{"formula": "Sn₂BiPCl₂", "case": "2D sheet", "xc": "r2SCAN", "formation energy [eV per atom]": -0.4}
{"formula": "europium(II) carbonate", "sg": "R3m", "case": "pressure: 12 GPa", "xc": "PBE", "net magnetization [μB per atom]": 1.4}
{"formula": "VNbO₄", "sg": "Cmmm", "case": "under biaxial strain of +1.2% in the (001) plane", "xc": "MACE-MPA-0 (machine-learned potential)", "strain energy per atom [meV/atom]": 2.549, "average in-plane normal stress (+ tensile, − compressive) [GPa]": 2.906}
{"formula": "HfZr₂SiO₈", "sg": "I4̄", "case": "pressure: 20 GPa", "xc": "GLLB-SC", "remark": "doubtful", "hole eff. mass (directional harmonic avg.) [m₀]": 2.419}
{"formula": "CeFeIrP2", "sg": "I-4m2", "xc": "PBE", "remark": "doubtful", "D(E) averaged from about 0.2 eV below to about 0.2 eV above E_F [states/eV per atom]": 1.251}
{"formula": "TaVGe₂", "sg": "R3̄m", "xc": "TPSS", "remark": "not the ground state", "D(E) averaged from about 0.2 eV below to about 0.2 eV above E_F [states/eV per atom]": 1.043, "average Fermi velocity [10⁵ m/s]": 2.182, "spin polarization P close to the Fermi level [%]": 41.86, "highest spin magnetic moment among all atomic sites [μ_B]": 1.169}
{"formula": "In2ScAlO6", "sg": "P-6m2", "xc": "PBE", "remark": "doubtful", "hole eff. mass (directional harmonic avg.) [m₀]": 2.676}
{"formula": "rhombohedral barium titanate", "case": "+2.4% (0001) biaxial strain, out-of-plane dimension fixed", "xc": "PBE", "computed E_g [eV]": 2.7, "experiment": "unstrained BaTiO3 (P4mm): band gap = 3.55 eV (polycrystal, optical band gap)"}
{"formula": "ZrCoP", "sg": "F4̄3m", "xc": "PBE", "elastic stiffness constant C44 [GPa]": 75.65, "Poisson's ratio (Voigt–Reuss–Hill average)": 0.290, "polycrystalline longitudinal sound velocity [km/s]": 6.521, "speed of sound (shear waves, polycrystal) [km/s]": 3.547, "elastic Debye temperature θ_D [K]": 473.1}
{"formula": "Ba4P2FCl", "sg": "C2/m", "case": "-0.5% biaxial strain in the (010) plane", "xc": "PBE+D4", "V/N [Å^3/atom]": 33}
{"formula": "Bh CoPt", "case": "pressure: 2 GPa", "xc": "MEAM (force field)", "V/N [Å^3/atom]": 14, "experiment": "CoPt (P4/mmm) at ambient pressure: volume = 13.34 Å³/atom (diffraction)"}
{"formula": "skippenite (Bi₂Se₂Te)", "sg": "R3̄m", "xc": "HSE06@PBE", "computed lowest direct band-gap energy E_dir [eV]": 0.991, "experiment": "Bi2Se2Te (alloy, R-3m): band gap = 0.25 eV (ARPES at 10-80 K)"}